Calculated properties

| Compound | Space group | System | observed | Functional | Result |
|---|---|---|---|---|---|
| cubic cesium trifluorostannate | Pm-3m | - | - | DFT (PBEsol) | lattice parameter along the a axis 4.706 Å; ρ 4.918 g cm⁻³; average nearest-neighbor distance 2.548 Å; avg. distance from Sn to its 6 NNs 2.353 Å |
| antiperovskite TlY3C | - | - | - | DFT (PBEsol) | lattice parameter along the a axis 4.855 Å; ρ 7.011 g cm⁻³; average nearest-neighbor distance 2.628 Å; avg. distance from C to its 6 NNs 2.427 Å |
| rhombohedral LiAgCl2 | R-3m | - | - | r2SCAN meta-GGA | lattice parameter along the a axis 3.750 Å; unit-cell parameter c 18.93 Å; ρ 4.012 g cm⁻³; average nearest-neighbor distance 2.638 Å; closest atom–atom distance 2.595 Å |
| trigonal carborundum | P3m1 | phosphorus dopant on a carbon site (P(C)) (site 5 of 5), 1 out of 20 | - | DFT (PBEsol) | lattice parameter along the a axis 3.111 Å; unit-cell parameter c 12.71 Å; average distance from the impurity site to the 4 nearest atoms 2.148 Å; relative variation of the volume per atom 2.955 % |
| trigonal ordered Cd0.5Zn0.5S | P3m1 | - | - | DFT (PBEsol) | lattice parameter along the a axis 3.932 Å; unit-cell parameter c 6.518 Å; ρ 4.602 g cm⁻³; average nearest-neighbor distance 2.371 Å; closest atom–atom distance 2.315 Å |
| trigonal MoSi4C5 | P3m1 | - | - | r2SCAN meta-GGA | lattice parameter along the a axis 3.094 Å; unit-cell parameter c 13.11 Å |
| gray antimony (Sb) | - | substitutional germanium dopant (Ge(Sb)), 12.5% Ge substitution | - | DFT (PBE) | lattice parameter along the a axis 4.256 Å; unit-cell parameter c 11.77 Å; average distance from the impurity site to the 3 nearest atoms 2.799 Å; relative variation of the volume per atom -3.148 % |
| monoclinic ordered Mg0.5Hg0.5I2 | P2_1/m | - | - | PBE+D3(BJ) | lattice parameter along the a axis 8.668 Å; lattice parameter b 4.356 Å; unit-cell parameter c 13.38 Å; ρ 5.089 g cm⁻³; average nearest-neighbor distance 2.774 Å; conventional unit-cell parameter β 108.9 deg |
| orthorhombic Ni3Cs2P2I2 | Fmm2 | copper dopant on a nickel site (Cu(Ni)) (site 2 of 2), 8.33% Cu substitution | - | DFT (PBEsol) | lattice parameter along the a axis 6.303 Å; lattice parameter b 14.92 Å; unit-cell parameter c 10.97 Å; average distance from the impurity site to the 2 nearest atoms 2.276 Å; relative variation of the volume per atom 0.652 % |
| monoclinic Hf3CN2 | C2/m | chlorine dopant on a carbon site (Cl(C)), 1 out of 5 | - | r2SCAN meta-GGA | lattice parameter along the a axis 5.652 Å; lattice parameter b 9.743 Å; unit-cell parameter c 3.266 Å; average distance from the impurity site to the 6 nearest atoms 2.531 Å; relative variation of the volume per atom 2.724 % |
| SC16 GaAs | Pa-3 | - | - | DFT (PBE) | lattice parameter along the a axis 7.069 Å |
| rhombohedral manganese(II) selenide | R-3m | antimony dopant on a manganese site (Sb(Mn)), 1 out of 14 | - | DFT (PBEsol) | lattice parameter along the a axis 3.767 Å; unit-cell parameter c 9.254 Å; average distance from the impurity site to the 6 nearest atoms 2.805 Å; relative variation of the volume per atom 2.101 % |
| monoclinic BiSbGa2Te6 | Pm | - | - | PBE+D3(BJ) | lattice parameter along the a axis 6.991 Å; lattice parameter b 4.260 Å; unit-cell parameter c 11.15 Å; ρ 6.390 g cm⁻³; average nearest-neighbor distance 2.707 Å; conventional unit-cell parameter β 104.7 deg |
| trigonal tellurium | P3_121 | substitutional antimony dopant (Sb(Te)), 3.7% Sb substitution | - | PBE+D3(BJ) | lattice parameter along the a axis 4.389 Å; unit-cell parameter c 5.819 Å; average distance from the impurity site to the 2 nearest atoms 2.908 Å; relative variation of the volume per atom 1.487 % |
| ZrSiC2 | P3m1 | - | - | DFT (PBEsol) | lattice parameter along the a axis 3.306 Å; unit-cell parameter c 16.68 Å |
| trigonal WTaSe2Te2 | P3m1 | bismuth dopant on a tellurium site (Bi(Te)) (next to 3 Ta), 1 out of 8 | - | r2SCAN+D3(BJ) | lattice parameter along the a axis 3.447 Å; unit-cell parameter c 13.80 Å; average distance from the impurity site to the 3 nearest atoms 3.007 Å; relative variation of the volume per atom -0.664 % |
| rhombohedral Zn2PBr | R3m | arsenic dopant on a phosphorus site (As(P)), 1 in every 7, with +1% equibiaxial strain parallel to (0001) in the ordered crystal's frame | - | DFT (PBE) | lattice parameter along the a axis 4.025 Å; unit-cell parameter c 22.02 Å; average distance from the impurity site to the 4 nearest atoms 2.399 Å; relative variation of the volume per atom 0.426 % |
| hexagonal ordered MoSe0.5Te1.5 | P-6m2 | - | - | rev-vdW-DF2 | lattice parameter along the a axis 3.476 Å; unit-cell parameter c 27.61 Å |
| tetragonal ordered In0.5Al0.5N | I-42d | - | - | DFT (PBE) | lattice parameter along the a axis 4.745 Å; unit-cell parameter c 9.276 Å; ρ 5.401 g cm⁻³; average nearest-neighbor distance 1.980 Å; closest atom–atom distance 1.912 Å |
| half-Heusler PtScSb | F-43m | nickel dopant on a platinum site (Ni(Pt)), 1 out of 8 | - | r2SCAN meta-GGA | lattice parameter along the a axis 6.326 Å; average distance from the impurity site to the 8 nearest atoms 2.683 Å; relative variation of the volume per atom -1.404 % |
| rhombohedral NiCo3GeSi3 | R3 | - | - | DFT (PBEsol) | lattice parameter along the a axis 6.271 Å; unit-cell parameter c 7.756 Å |
| trigonal ordered InP0.5As0.5 | P3m1 | germanium dopant on an indium site (Ge(In)) (next to 1 As and 3 P), 12.5% Ge substitution | - | DFT (PBEsol) | lattice parameter along the a axis 4.223 Å; unit-cell parameter c 6.832 Å; average distance from the impurity site to the 4 nearest atoms 2.488 Å; relative variation of the volume per atom -1.392 % |
| tetragonal CoFeLi2P2 | P-4m2 | sodium dopant on a lithium site (Na(Li)), 1 out of 8 | - | DFT (PBE) | lattice parameter along the a axis 3.690 Å; unit-cell parameter c 5.970 Å; average distance from the impurity site to the 9 nearest atoms 2.821 Å; relative variation of the volume per atom 3.263 % |
| α-cristobalite SiO2 | P43212 | - | a = 4.982, c = 6.963 Å (338 K, diffraction), density 2.3 g/cm³ (low cristobalite, 296 K) | DFT (PBEsol) | lattice parameter along the a axis 5.031 Å; unit-cell parameter c 7.015 Å; ρ 2.247 g cm⁻³; average nearest-neighbor distance 1.619 Å; avg. distance from Si to its 4 NNs 1.619 Å |